1. Al3Se2S (space group P3m1): DFT-LDA hole effective mass (harmonic mean over directions) 0.432 m_e
2. red lead (space group P4_2/mbc), (100) biaxial strain, ε = +1%: r²SCAN (remark: doubtful) hole effective mass (harmonic mean over directions) 1.145 m_e
3. WS2 (space group P-6m2): r²SCAN+D3(BJ) hole effective mass (harmonic mean over directions) 0.704 m_e; vs experiment: WS2 (single-layer 2H, P63/mmc): hole mass 0.45 m_e (monolayer, doped, 85 K, ARPES)
4. Y2ScAlN4 (space group Pmmm): r²SCAN hole effective mass (harmonic mean over directions) 0.365 m_e
5. K3Na2AuO2Te (space group P-4m2): DFT-LDA hole effective mass (harmonic mean over directions) 1.116 m_e
6. CsNaMnH6 (space group F-43m): WC (remark: doubtful) hole effective mass (harmonic mean over directions) 1.798 m_e
7. ScBiSe3 (space group P2_1/m): MGGAC hole effective mass (harmonic mean over directions) 0.492 m_e
8. Rb3VSeTe3 (space group R3m), cell parameters taken from Rb3NbSeTe3: DFT-LDA hole effective mass (harmonic mean over directions) 0.691 m_e